Simulation summary

smithsonite (ZnCO3) (R-3c, rhombohedral) by B3LYP -> calculated energy band gap 5.94 eV
orthorhombic SiP (Cmc21) by r²SCAN0 -> calculated energy band gap 2.94 eV; vs experimental value: band gap = 1.71 eV
trigonal Mn2ZnAs2 (P-3m1, trigonal) by B3LYP -> calculated energy band gap 1.49 eV
Zn2Mo3O8 (P63mc) by r²SCAN+U -> calculated energy band gap 2.40 eV; vs experimental value: band gap = 1.75 eV (polar hexagonal A2Mo3O8 (kamiokite type), single crystal, optical transmittance)
orthorhombic BaV2O6·H2O (P212121, orthorhombic), r2SCAN-optimized structure by CAM-B3LYP -> calculated energy band gap 7.91 eV
monoclinic Pb2O3 (P21/c, monoclinic) by PBE0 -> calculated energy band gap 2.77 eV
tetragonal Tl2CdSnSe4 (I-42m, tetragonal), structure relaxed with r2SCAN+rVV10 by QSGW -> calculated energy band gap 1.91 eV; vs experimental value: band gap = 1.39 eV (optical)
orthorhombic CsDyCdSe3 (Cmcm, orthorhombic), structure relaxed with r2SCAN+rVV10 by r²SCAN0 (remark: 4f levels left out) -> calculated energy band gap 4.05 eV; vs experimental value: band gap = 2.51 eV (single crystal, (001) face)
SrMgSnSe4 (Fdd2) by PBE+D3 -> calculated energy band gap 1.85 eV; vs experimental value: SrMgSnSe4 (orthorhombic): band gap = 1.8 eV
orthorhombic CsPbI2Br (Pnma, orthorhombic) by r²SCAN+rVV10 -> calculated energy band gap 2.13 eV
BaCuTeF (P4/nmm) by DFT-PBEsol -> calculated energy band gap 0.85 eV; vs experimental value: band gap = 2.3 eV (P4/nmm, 298 K, bulk)
orthorhombic NaBaP3O9 (P212121, orthorhombic), r2SCAN-optimized structure by hybrid DFT (HSE06) -> calculated energy band gap 7.44 eV
monoclinic InSb2Se4Br (C2/m, monoclinic), structure relaxed with r2SCAN+rVV10 by DD-RSH-CAM with spin-orbit coupling -> calculated energy band gap 1.57 eV; vs experimental value: band gap = 1.35 eV (UV-vis diffuse reflectance)
tetragonal Li2B4O7 (I41cd, tetragonal) by PBE0 -> calculated energy band gap 8.27 eV; vs experimental value: optical gap = 7.3 eV (absorption edge)
kesterite Cu2ZnGeS4, r2SCAN-optimized structure by HISS -> calculated energy band gap 2.45 eV; vs experimental value: optical gap = 1.85 eV (kesterite, powder, 298 K, direct-transition Tauc plot, synthesized with 5% sulfur excess, diffuse reflectance)
double perovskite La2MgTiO6 by HSEsol -> calculated energy band gap 5.01 eV